## La3FeO6 in Cmc2_1, orthorhombic
r2SCAN results
max. atomic moment: 3.62 μB
volume magnetization μ0M: 0.37 T
energy by which FM order is favored over the best competing order: 1 meV per magnetic atom

## α-MnMoO4-type CrVO4 in C2/m
r2SCAN+U results
max. atomic moment: 2.34 μB
volume magnetization μ0M: 0.00 T
energy by which FM order is favored over the best competing order: -3 meV per magnetic atom
measured: CrVO4 (Cmcm): ordered moment 2.1 μB (powder, for Cr, 4.2 K, low-resolution neutron diffraction)

## Tc3Co in P6_3/mmc, hexagonal
r2SCAN results
remark: the magnetic order is undecided
max. atomic moment: 0.93 μB
volume magnetization μ0M: 0.13 T
absolute DOS spin polarization at EF: 44 %
energy by which FM order is favored over the best competing order: 1 meV per magnetic atom

## SrMn4O8 in P2_1/c, monoclinic
HSE06 results
remark: the magnetic order is undecided
max. atomic moment: 3.24 μB
volume magnetization μ0M: 0.00 T
energy by which FM order is favored over the best competing order: -23 meV per magnetic atom

## ZnIrF6 in R-3, rhombohedral
r2SCAN results
remark: the magnetic order is undecided
max. atomic moment: 0.52 μB
volume magnetization μ0M: 0.12 T
energy by which FM order is favored over the best competing order: 0.0 meV per magnetic atom

## LuMn2Ge2 in I4/mmm, tetragonal
r2SCAN results
max. atomic moment: 3.45 μB
volume magnetization μ0M: 0.00 T
absolute DOS spin polarization at EF: 0.00 %
energy by which FM order is favored over the best competing order: -34.9 meV per magnetic atom
measured: ordered moment 2.32 μB (polycrystal, for Mn, 2 K, neutron powder diffraction)

## perovskite CaMoO3
r2SCAN+U results
max. atomic moment: 1.02 μB
volume magnetization μ0M: 0.00 T
energy by which FM order is favored over the best competing order: -62.4 meV per magnetic atom

## LiMoP2O7 in P21
r2SCAN+U results
remark: the magnetic order is undecided
max. atomic moment: 1.77 μB
volume magnetization μ0M: 0.25 T
energy by which FM order is favored over the best competing order: -1 meV per magnetic atom

## Ti3MnB4 in Pmmm
r2SCAN results
remark: the magnetic order is undecided
max. atomic moment: 0.94 μB
volume magnetization μ0M: 0.00 T
absolute DOS spin polarization at EF: 0.00 %
energy by which FM order is favored over the best competing order: -4 meV per magnetic atom

## Sc2V2C3 in P4/mmm, tetragonal
r2SCAN results
max. atomic moment: 0.86 μB
volume magnetization μ0M: 0.00 T
absolute DOS spin polarization at EF: 0.00 %
energy by which FM order is favored over the best competing order: -50 meV per magnetic atom

## FeS2Cl5 in P1, triclinic
r2SCAN results
max. atomic moment: 3.74 μB
volume magnetization μ0M: 0.00 T
energy by which FM order is favored over the best competing order: -2 meV per magnetic atom

## ScCrO3 in Pnma, orthorhombic
r2SCAN+U+rVV10 results
max. atomic moment: 2.35 μB
volume magnetization μ0M: 0.00 T
energy by which FM order is favored over the best competing order: -15.7 meV per magnetic atom
measured: ordered moment 2.7 μB (for Cr, at 1.5 K, by neutron diffraction, on a powder)

## DyV2Ga4 in I4/mmm
r2SCAN results
remark: 4f moments left out
max. atomic moment: 1.73 μB
volume magnetization μ0M: 0.00 T
absolute DOS spin polarization at EF: 0.00 %
energy by which FM order is favored over the best competing order: -147 meV per magnetic atom

## Nb8Mn in I4/mmm, tetragonal
r2SCAN results
max. atomic moment: 3.11 μB
volume magnetization μ0M: 0.11 T
absolute DOS spin polarization at EF: 20 %
energy by which FM order is favored over the best competing order: 10.7 meV per magnetic atom

## CoZn3 in P6_3/mmc, hexagonal
r2SCAN results
max. atomic moment: 1.51 μB
volume magnetization μ0M: 0.00 T
absolute DOS spin polarization at EF: 0.00 %
energy by which FM order is favored over the best competing order: -63 meV per magnetic atom

## LiV4O5F7 in P1
r2SCAN+U results
remark: the magnetic order is undecided
max. atomic moment: 0.81 μB
volume magnetization μ0M: 0.24 T
energy by which FM order is favored over the best competing order: 1 meV per magnetic atom